Task: estimate the PBEsol result for V4GaIn3O16 (C2).
Answer: average volume per atom 10.7 Å^3/atom

Q: What does r2SCAN give for AgRbLi2Te2 (P4mm) (remark: without LO-TO splitting)?
A: The highest phonon wavenumber at q = 0 (without LO–TO splitting) is 392 1/cm.

Task: estimate the HSE06@PBE result for In3GaP4 (Amm2).
Answer: computed E_gap 1.27 eV
Measurements on In0.75Ga0.25P (P63mc) find a band gap of 1.6 eV (nanostructure, 10 K, photoluminescence assigned to band-to-band emission).

Q: What does PBEsol give for TiCuCaH6 (F-43m)?
A: The formation energy per atom is -0.04 eV atom⁻¹.

Q: What does HSE06 give for HfSn2O4 (P4_2/mbc)?
A: The formation energy per atom is -2.21 eV atom⁻¹.

Q: What does PBEsol give for RuMn4Nb5 (P4/mmm)?
A: The formation energy per atom is -0.17 eV atom⁻¹.

Q: What does GLLB-SC give for In2CS (I-42d) (+4.5% uniaxial strain along [110])?
A: The computed E_gap is 1.11 eV.

Task: estimate the PBEsol result for CuAlS2 (Fdd2).
Answer: strong optical absorption onset E_onset at 10 μm⁻¹ 2.988 eV, R(589 nm) 25.32 %, RI at 589 nm 3.022, imaginary part of the refractive index at 589 nm 0.093, RI at 193 nm 3.196 and imaginary part of the refractive index at 193 nm 1.806
In the lab, CuAlS2 (chalcopyrite, I-42d) shows a refractive index of 2.4.

Task: estimate the HSE06 result for Au6PdHf (C2/m) (C2/m configuration, 83% heteroatomic pairs).
Answer: near-Fermi-level density of states (DOS, window half-width ≈ 0.4 eV) 0.342 states/eV per atom

Task: estimate the PBEsol result for TaYZnSrO6 (F-43m).
Answer: formation energy per atom -2.66 eV atom⁻¹

Task: estimate the PBEsol result for Rh2BaB2 (I4/mmm).
Answer: average volume per atom 17.1 Å^3/atom
When Rh2BaB2 (I4/mmm) is measured, the volume is 17.24 Å³/atom (diffraction).

Q: What does r2SCAN give for MnRh2Ga (Fm-3m) (spins parallel)?
A: The net magnetization is 1.09 μB/atom.

Task: estimate the HSE06 result for SnMn3 (P6_3/mmc).
Answer: net magnetization 2.64 μB/atom

Task: estimate the PBEsol result for cubic CaRuO3 (Pm-3m).
Answer: net magnetization 0.27 μB/atom

Task: estimate the PET-MAD-S 1.6 (machine-learned potential) result for Ca4ZnCd (P4/nmm).
Answer: formation energy per atom -0.20 eV atom⁻¹

Q: What does SCAN+rVV10 give for Zr2Hf3Se7Te3 (P3m1)?
A: The near-Fermi-level density of states (DOS, window half-width ≈ 0.4 eV) is 0.197 states/eV per atom.